DFT results

crystal; space group; case; functional; remark; result; experiment
SrMnF6; No. 166; Cl substituting for F, 1 of 24 replaced; LDA+U; -; "net spin magnetic moment per cell 12 Bohr magnetons; maximum local spin moment 2.852 Bohr magnetons"; -
In3GaAl4N8; P3m1; O substituting for N (site 2 of 8), 1 in 32; hybrid DFT (HSE06); doubtful; energy of substitution -1.60 eV; -
Co2Ni3 (110); No. 139; 5.2 Å thin film; hybrid DFT (HSE06); -; computed E_g 0.00 eV; -
platinum; -; -; MACE-MPA-0 (machine-learned potential); -; "polycrystalline longitudinal sound velocity 3.913 km/s; polycrystalline transverse sound velocity 1.544 km/s; θ_D^el 207.9 K"; longitudinal speed of sound = 3.96 km/s (298 K), transverse speed of sound = 1730 m/s (293 K), Debye temperature = 229 K